Simulation summary

Compound; Space group; System; Method; Remark; Result; measured
δ′-Ti2N; -; -; LDA (VWN); -; electronic density of states near the Fermi level (within about 0.2 eV) 0.435 states/eV per atom; -
AgZn5 intermetallic; F-43m; -; DFT-HSE06; -; average volume per atom 15 Å³/atom; -
molybdenum cobalt nickel silicide (Mo3Co2NiSi3); P3m1; -; DFT-r2SCAN; -; formation energy from the elements 0.1 eV/atom; -
Al2Se3S2; Cm; on the lattice of Ga2Se3S2; mTASK; -; conduction-band effective mass 0.82 m₀; -
ordered SnSe0.25S1.25Te0.5; P1; on the lattice of Pt4SeS5Te2; rVV10; -; electronic density of states near the Fermi level (within about 0.4 eV) 0.293 states/eV per atom; -
GeSe2; Fdd2; +1.8% shear strain between [100] and [010]; DFT-PBEsol; -; "harmonic average of the effective mass of holes over crystal directions 3.309 m₀; strain energy per atom 0.354 meV/atom; τ 0.218 GPa"; -
Sn3S4Se2; -; sheet; PBEsol+D3; doubtful; conduction-band effective mass 0.35 m₀; -
lanthanum scandium oxide (LaScO3); P3m1; -; SevenNet-0 (machine-learned potential); -; "stiffness matrix element C11 148.1 GPa; stiffness matrix element C12 146.8 GPa; stiffness matrix element C13 52.14 GPa; stiffness matrix element C33 95.99 GPa; stiffness matrix element C44 42.13 GPa"; -
Ni7Pb intermetallic; P-6m2; -; GAM; -; magnetic moment 0.4 μB/atom; -
ordered Cd0.5Zn0.5Se0.5Te0.5; Pmm2; -; Stillinger-Weber (force field); -; bulk modulus 56 GPa; -
TaW2Ti4Nb2 intermetallic; C2/m; -; DFT-PBEsol; -; bulk modulus 172 GPa; -
Sr2Ca3Pt2 intermetallic; C2/m; -; DFT-PBEsol; -; "electronic density of states near the Fermi level (within about 0.2 eV) 0.398 states/eV per atom; polycrystalline shear modulus in the Voigt-Reuss-Hill approximation 16.29 GPa; VRH-averaged elastic modulus E 41.76 GPa; Poisson's ratio (Voigt–Reuss–Hill average) 0.281; longitudinal sound speed in the polycrystalline material 3.143 km s⁻¹; polycrystalline shear wave velocity 1.734 km s⁻¹"; -
γ-TeO2; -; -1% uniaxial strain along [001]; SG4; -; computed min. direct gap 2.996 eV; unstrained TeO2 (alpha-TeO2 (paratellurite), P41212): smallest direct gap = 3.79 eV (powder, diffuse reflectance spectroscopy)
Ca2ZnSn2 intermetallic; C2/m; -; DFT-HSE06; -; average volume per atom 27 Å³/atom; -
ordered Mo0.75W0.25Te2; Imm2; -; rev-vdW-DF2; doubtful; conduction-band effective mass 0.48 m₀; -
aluminum iron oxide (AlFeO3); R3c; -; DFT-HSE06; not the ground state; maximum atom-resolved spin moment 4.216 Bohr magnetons; -
Y2ScZn6Al6 intermetallic; Fmmm; +1.2% uniaxial strain along [001]; DFT (LDA); -; electronic density of states near the Fermi level (within about 0.4 eV) 0.293 states/eV per atom; -
ordered Ba0.5Ca0.5NiSi; P4mm; -; OFR2; -; average volume per atom 23 Å³/atom; -
NbNi5; C2/m; -; MACE-MPA-0 (machine-learned potential); -; "polycrystalline shear modulus in the Voigt-Reuss-Hill approximation 87.53 GPa; VRH-averaged elastic modulus E 230.9 GPa; Poisson's ratio (Voigt–Reuss–Hill average) 0.319; longitudinal sound speed in the polycrystalline material 6.080 km s⁻¹; polycrystalline shear wave velocity 3.135 km s⁻¹; Debye temperature from elastic constants 456.4 K"; -
barium scandium oxide (Ba3Sc4O9); R-3; -2% biaxial strain in the (0001) plane; HSE06+BSE; -; refractive index n at 589 nm with electron-hole interaction 2.177; -
sodium chromium sulfide (Na6CrS4); P6_3mc; no spin; DFT-r2SCAN; -; average volume per atom 21 Å³/atom; -
CdSnSTe; P21/m; on the lattice of PbSnSTe; rev-vdW-DF2; doubtful: the gap is so narrow that the bands may be crossed or inverted; computed min. direct gap 0.156 eV; -
gold tin antimonide (Au2SnSb); P4/mmm; -; DFT-HSE06; -; "electronic density of states near the Fermi level (within about 0.2 eV) 0.379 states/eV per atom; mean Fermi velocity ⟨v_F⟩ 12.55 10⁵ m/s"; -
Sc4PbTe3; Pm-3m; -; DFT-PBEsol; -; "Poisson's ratio (Voigt–Reuss–Hill average) 0.284; longitudinal sound speed in the polycrystalline material 4.248 km s⁻¹; polycrystalline shear wave velocity 2.334 km s⁻¹; Debye temperature from elastic constants 265.8 K"; -